First-principles data

According to PBE+D3(BJ), hafnium tetrachloride (space group No. 13) has a volume of 27.3 Å^3/atom. When it is measured, the volume is 27.35 Å³/atom (diffraction).